## C9H11NO3 (P1), at p = 2 GPa
evGW0@r2SCAN results
calculated band-gap energy: 5.97 eV

## HfTi5Ge4 (P4/m)
DFT-PBEsol results
calculated band-gap energy: 0.00 eV

## MgScHf (I4mm)
DFT-PBEsol results
calculated band-gap energy: 0.00 eV

## MgZn4Se2Te3 (R3m)
DFT-r2SCAN results
calculated band-gap energy: 1.15 eV

## LaTlS2 (R-3m), 50% unlike-species pairs, P2/m ordering
DFT-HSE06 results
calculated band-gap energy: 2.69 eV

## BaSn2O3 (C2/c), at p = 2 GPa
DD-RSH-CAM results
calculated band-gap energy: 1.92 eV

## HfMn3Ga8 (P3m1), at p = 6 GPa
DFT-r2SCAN results
calculated band-gap energy: 0.00 eV

## Xe (P6_3/mmc), at p = 4 GPa
HSE06+D3 results
calculated band-gap energy: 7.69 eV
expt.: Xe (Fm-3m) at ambient pressure: band gap 9.3 eV (exciton series limit in absorption and reflection)

## thiogallate-type CdAl2Se4
DFT-r2SCAN results
calculated band-gap energy: 2.65 eV
expt.: band gap 3.08 eV (13 K, optical energy gap)

## CaYFe2O5 (P4/mmm)
OFR2 results
calculated band-gap energy: 0.00 eV

## LaCrO4 (I4_1/a), non-spin-polarized
vdW-DF-cx results
calculated band-gap energy: 0.00 eV

## Hf2VS6 (R-3), +3% (0001) biaxial strain
DFT (LDA) results
calculated band-gap energy: 0.00 eV

## BaCaAg4Ge2S8 (P222)
DFT-HSE06 results
calculated band-gap energy: 1.46 eV

## TlSeO2F (P2_1/m), lattice fixed to that of KSeO2F
PBEsol0 results
calculated band-gap energy: 4.24 eV

## Sc4PSeS2 (Imma), 62% unlike-species pairs, Imma ordering
DFT-r2SCAN results
calculated band-gap energy: 0.00 eV

## Ta2Cr3 (I4/mmm)
DFT-PBEsol results
calculated band-gap energy: 0.00 eV

## Pd7Si (Fm-3m)
DFT-r2SCAN results
calculated band-gap energy: 0.00 eV

## Co2Ni9As (P4/mmm), under biaxial strain of -2.4% in the (001) plane, other dimensions fixed
DFT-r2SCAN results
calculated band-gap energy: 0.00 eV

## ZrCo5Al2 (R-3m)
HISS results
calculated band-gap energy: 0.00 eV

## Sn4S3Te (Amm2)
optB88-vdW results
calculated band-gap energy: 0.00 eV

## LaYTi2O6 (P4/mmm), lattice fixed to that of LaYSc2O6
DFT-HSE06 results
calculated band-gap energy: 0.00 eV

## TiPdAu (I4mm)
r2SCAN+rVV10 results
calculated band-gap energy: 0.00 eV

## Mg3CdO4 (R-3m)
DFT-HSE06 results
calculated band-gap energy: 3.81 eV

## WMoIr2Co4 (Amm2)
optB88-vdW results
calculated band-gap energy: 0.00 eV